First-principles data

LDA gives TiMnSe4 (C2/m, #12) (remark: doubtful: it includes the strain energy of another functional's geometry) a ΔH_f of -0.7 eV/atom.

PBEsol predicts that Ta6O (C2/m) (at 3 GPa) has an average volume per atom of 16 Å3/atom.

rVV10 gives CdAsI (P21/m, #11) (+1.5% equibiaxial strain in (001)) a longest Cd–neighbour distance in the first coordination sphere of 2.852 Å and an out-of-plane strain normal to (001) of -1.833 %.

r²SCAN gives Zr4C2TeSe (P-6m2, #187) a bulk modulus B_0 of 150 GPa.

r²SCAN gives Sr2ZrTiN4 (P4mm, #99) (remark: doubtful) an electron effective mass of 0.35 mₑ.

r2SCAN+rVV10 gives CsCl-type RhIn (Pm-3m) (+0.5% biaxial strain in the (110) plane) an average volume per atom of 16 Å3/atom. Experimentally, unstrained RhIn (Pm-3m) has a volume of 16.32 Å³/atom (diffraction).

SevenNet-0+D3(BJ) (machine-learned potential) gives AsOF (Pnma, #62) a ΔH_f of -1.6 eV/atom.

HSE06 gives Ag2GeS3 (Cmc21) an average volume per atom of 23 Å3/atom. Experiment gives Ag2GeS3 (Cmc21) a volume of 22.06 Å³/atom (diffraction).

HSE06 gives Mg3Cu2Zn2P4 (P-3m1, #164) (uniaxial strain ∥ [11-20]: -2.4%) a calculated E_gap of 0.0 eV.

r²SCAN gives MgZnC2N4 (R-3m) a calculated lowest direct bandgap of 3.471 eV.

PET-OMat-S (machine-learned potential) gives CrRePt6 (P4/mmm) a shear modulus (VRH average) of 87.51 GPa, a Hill-averaged Young's modulus of 230.0 GPa, a C11 of 297.1 GPa, a C12 of 161.1 GPa, a C13 of 165.9 GPa and a C33 of 277.7 GPa.

SCAN+rVV10 gives AgRhGeS4 (Imma, #74) a calculated E_gap of 0.9 eV.

WC gives FeSi (iron monosilicide) (P63/mmc, #194) (atoms initially in the NiAs-type arrangement) a N(E) within ~0.2 eV of E_F of 0.894 states/eV per atom, an average Fermi velocity of 3.212 10⁵ m/s and a spin polarization ratio near the Fermi energy of 13.47 %.

r2SCAN+rVV10 predicts that Ti3PO2 (P-3m1, #164) has a calculated E_gap of 0.0 eV.

HSE06 gives Ti5Ni6Cu (Immm, #71) a calculated E_gap of 0.0 eV.

vdW-DF-cx gives Y2VCo2 (Immm, #71) (remark: doubtful: it includes the strain energy of another functional's geometry) a ΔH_f of -0.2 eV/atom.

r2SCAN+SOC predicts that CaAu5Si2 (Immm, #71) (uniaxial strain ∥ [010]: +1%) has a N(E) within ~0.2 eV of E_F of 0.302 states/eV per atom.

BEEF-vdW predicts that PtBiSe (Pmn21, #31) (+0.75% shear deformation between [001] and [100]) has a N(E) within ~0.2 eV of E_F of 0.554 states/eV per atom, an E(ε) − E(0) of 0.095 meV per atom and a stress in shear of 0.149 GPa.

r²SCAN gives In3Ga3P5As (P3m1, #156) (uniaxial strain ∥ [1-100]: +1%) a cell length a of 4.067 Å, a c lattice constant of 19.82 Å, a volumetric mass density of 4.613 g/cm^3, a mean nearest-neighbour (NN) spacing of 2.427 Å, a smallest first-neighbour distance of phosphorus of 2.353 Å and a longest P–neighbour distance in the first coordination sphere of 2.557 Å.

PBEsol predicts that Lu3TlC (Pm-3m, #221) has an average volume per atom of 21 Å3/atom.

PBEsol gives Ta2IrAl5 (C2/m, #12) (uniaxial strain ∥ [010]: +1.2%) an average volume per atom of 16 Å3/atom.

LAK predicts that AlB2N2As (Fmm2) has a m_h* (harmonic average over directions) of 0.653 mₑ.

r²SCAN predicts that ZnV2O6 (zinc metavanadate) (Amm2, #38) has an electron effective mass of 1.76 mₑ.

r²SCAN predicts that SrMgCdSi2 (P42/mmc, #131) has a C33 of 106.4 GPa, a C44 of 38.46 GPa, a Hill-averaged Poisson ratio of 0.238, an isotropic aggregate V_P of 5.099 km/s, a transverse sound velocity v_t of the polycrystalline aggregate of 2.991 km/s and a θ_D from the mean sound velocity of 350.2 K.